Within r2SCAN meta-GGA, Ti(SeO3)2 in P21/c, No. 14 is found to have a volume of 14.1 Å³ per atom. When Ti(SeO3)2 (P21/c) is measured, the volume is 13.75 Å³/atom (diffraction).

The (010) surface of AlSbSe3 in Cmc21, No. 36 was studied in r2SCAN+rVV10, where its surface energy equals 0.13 J/m².

Within the Boltzmann equation for a metal (r2SCAN, scaled by Ziman's formula, with PBEsol's spin-orbit correction), Zr6ZnSn in Pm-3 is found to have a phonon-limited resistivity at 77 K by Ziman's formula in r2SCAN, with any correction for spin-orbit coupling of 12.39 μΩ cm.

ZnWO4 in P2/c (temperature: 300, mass of: Zn, mass: 183.8) was studied in Boltzmann equation in r2SCAN, with Zn's mass set to 183.8, where its mean lattice thermal conductivity at 300 K by the Boltzmann equation in r2SCAN, with one element's mass changed equals 3.93 W/(m K), its lattice thermal conductivity in its best direction at 300 K by the Boltzmann equation in r2SCAN, with one element's mass changed equals 5.84 W/(m K), its lattice thermal conductivity in its worst direction at 300 K by the Boltzmann equation in r2SCAN, with one element's mass changed equals 2.22 W/(m K), its ratio of the best direction's lattice thermal conductivity to the worst's at 300 K by the Boltzmann equation in r2SCAN, with one element's mass changed equals 2.63, its mean lattice thermal conductivity with one isotope of each element at 300 K by the Boltzmann equation in r2SCAN, with one element's mass changed equals 3.99 W/(m K) and its mean width of the phonons, as a share of their frequency, at 300 K by the Boltzmann equation in r2SCAN, with one element's mass changed equals 2.23 %.

Within derived from AMSET without the carriers' screening of phonons (r2SCAN's bands fitted to HSE06's, with spin-orbit coupling), and from the phonons' Boltzmann equation (r2SCAN+rVV10), CaZn2Te3 in Cc, No. 9 is found to have a peak figure of merit with electrons at 900 K for the lattice scaled from 300 K of 0.794.

Within r2SCAN meta-GGA, ordered Sc1.5In0.5N in P63/mmc, No. 194 is found to have a phonon-limited resistivity at 300 K along the best direction in r2SCAN, with any correction for spin-orbit coupling of 12.05 μΩ cm.

Within r2SCAN+rVV10, MgInGaS4 in I-4, No. 82 is found to have a net moment of 0.00 μB per atom.

Within r2SCAN+rVV10, AgCuHgSiS4 in I-4 is found to have an energy of formation of -0.45 eV per atom.

Sc3Ru2Ge3 in Cmcm, No. 63 was studied in r2SCAN meta-GGA, where its net moment equals 0.00 μB per atom.

Within r2SCAN+rVV10, Cs2PtTe2 in Immm, No. 71 is found to have a density of 6.35 g/cm³, an energy above competing phases of -49 meV/atom and a cohesive energy of 3.52 eV/atom.

Cu2MgSiTe4 in I-42m, No. 121 was studied in ensemble Monte Carlo (on r2SCAN's valleys corrected by HSE06), where its drift velocity of electrons at 100 kV/cm equals 0.47 10⁷ cm/s.

The (010) surface of Ti2TaSn in Cmcm, No. 63 was studied in r2SCAN meta-GGA, where its work function equals 4.60 eV.

YAgTe2 in P-421m was studied in DD-RSH-CAM with spin-orbit coupling, where its calculated band gap equals 1.46 eV.

Within r2SCAN meta-GGA, Zr2NTe in R3m is found to have a density of 7.59 g/cm³, an energy above competing phases of 216 meV/atom, a cohesive energy of 5.89 eV/atom and a states at Fermi level of 0.51 per eV per atom.

wurtzite-stannite Cu2CdGeS4 was studied in r2SCAN meta-GGA, where its lattice thermal conductivity along a at 300 K by the Boltzmann equation in r2SCAN equals 4.89 W/(m K), its lattice thermal conductivity along b at 300 K by the Boltzmann equation in r2SCAN equals 3.78 W/(m K), its lattice thermal conductivity along c at 300 K by the Boltzmann equation in r2SCAN equals 4.73 W/(m K), its free path beyond which half of the heat is carried at 300 K by the Boltzmann equation in r2SCAN equals 143.0 nm, its mean lattice thermal conductivity with one isotope of each element at 300 K by the Boltzmann equation in r2SCAN equals 4.52 W/(m K) and its share of the heat-carrying phonons' scattering that is by four-phonon collisions at 300 K by the Boltzmann equation in r2SCAN equals 16.0 %.

Within r2SCAN, intrinsic part, bands filled at 300 K, Ti3AlC2 MAX phase is found to have a spin Hall conductivity in r2SCAN with the spin along its own flow of 98 ħ/e S/cm and a spin Hall conductivity in r2SCAN of -135 ħ/e S/cm.

stannite Cu2MgSnSe4 (temperature: 300) was studied in Boltzmann equation in r2SCAN+rVV10, where its mean lattice thermal conductivity at 300 K by the Boltzmann equation in r2SCAN equals 4.67 W/(m K), its lattice thermal conductivity in its worst direction at 300 K by the Boltzmann equation in r2SCAN equals 4.11 W/(m K), its ratio of the best direction's lattice thermal conductivity to the worst's at 300 K by the Boltzmann equation in r2SCAN equals 1.21 and its mean width of the phonons, as a share of their frequency, in r2SCAN with dispersion forces at 300 K equals 2.7 %.

Within r2SCAN+rVV10, Ba3NbO6 in P1 is found to have a density of 5.78 g/cm³, an energy above competing phases of 96 meV/atom and a cohesive energy of 5.96 eV/atom.

Within AMSET without the carriers' screening of phonons (r2SCAN's bands fitted to HSE06's, with spin-orbit coupling), Li2Tl2GeTe4 in Ibam, No. 72 (temperature: 600, bands: hse06, carriers: electrons, doping: 19) is found to have a mobility of electrons at 600 K by AMSET of 14 cm²/(V s), a mobility of electrons at 600 K by AMSET along the second-best axis of 14 cm²/(V s), a share of polar phonons in the pure crystal's scattering of electrons at 600 K of 99 %, a rate at which polar phonons scatter electrons in the pure crystal at 600 K of 270.4 per ps, a mobility with 10¹⁹ electrons per cm³ at 600 K by AMSET of 14 cm²/(V s) and a conductivity with 10¹⁹ electrons per cm³ at 600 K by AMSET of 22 S/cm.

Within r2SCAN+rVV10, CuAsTe in Pnma, No. 62 is found to have a plasma frequency along a of 1.80 eV, a plasma frequency along b of 1.88 eV, a plasma frequency along c of 1.75 eV and a highest plasma frequency of any direction of 1.88 eV.

The (111) surface of Ta2Co6B in Fm-3m, No. 225 was studied in r2SCAN meta-GGA, where its surface energy equals 2.63 J/m².

Within r2SCANh, Ca3In2Ge3O12 garnet is found to have a volume of 12.4 Å³ per atom.

Tl3Mn2F7 in I4/mmm was studied in r2SCAN meta-GGA, where its net moment equals 0.00 μB per atom.

Within Eliashberg theory (on r2SCAN's linear response, with PBEsol's spin-orbit correction), PdPt2Sb2 in R-3m, No. 166 is found to have a product of λ and the phonons' mean square energy in r2SCAN, with any correction for spin-orbit coupling of 60 meV² and a logarithmic mean energy of the phonons that couple in r2SCAN, with any correction for spin-orbit coupling of 8.2 meV.